At the PBEsol level, PdZr (Cmcm) shows a length of lattice vector a of 3.317 Å and a unit-cell edge length b of 10.297 Å. According to SCAN, LaSbS2Br2 (P21/c) has a length of lattice vector a of 8.788 Å, a unit-cell edge length b of 9.323 Å, a unit-cell parameter c of 17.646 Å and a lattice parameter β of 104.21 deg. At the vdW-DF3-opt2 level, AlH3 (R-3c) shows a length of lattice vector a of 4.406 Å and a unit-cell parameter c of 11.822 Å. Measurements on it find a = 4.449, c = 11.804 Å (powder). According to r2SCAN, GdNO5H2 (P21) has a length of lattice vector a of 6.323 Å, a unit-cell parameter c of 7.733 Å and a lattice parameter β of 96.50 deg. According to PBE, W (Im-3m) has a length of lattice vector a of 3.184 Å. Experimentally, it has a = 3.165 Å (bcc, 298 K). According to PBE0, wurtzite-stannite CdLi2GeS4 has a length of lattice vector a of 7.771 Å, a unit-cell edge length b of 6.859 Å and a unit-cell parameter c of 6.401 Å. As measured, CdLi2GeS4 (Pmn21) has a = 7.737, b = 6.85, c = 6.369 Å (296 K, diffraction, on the paper's own axes). At the LAK level, Pb2Pd (I4/mcm) shows a length of lattice vector a of 7.193 Å and a unit-cell parameter c of 6.153 Å. Experiment gives it a = 6.84, c = 5.82 Å (CuAl2 type (C16)). At the PBE level, A15 V3Ir (Pm-3n) shows a length of lattice vector a of 4.783 Å. Experimentally, it has a = 4.786 Å (diffraction).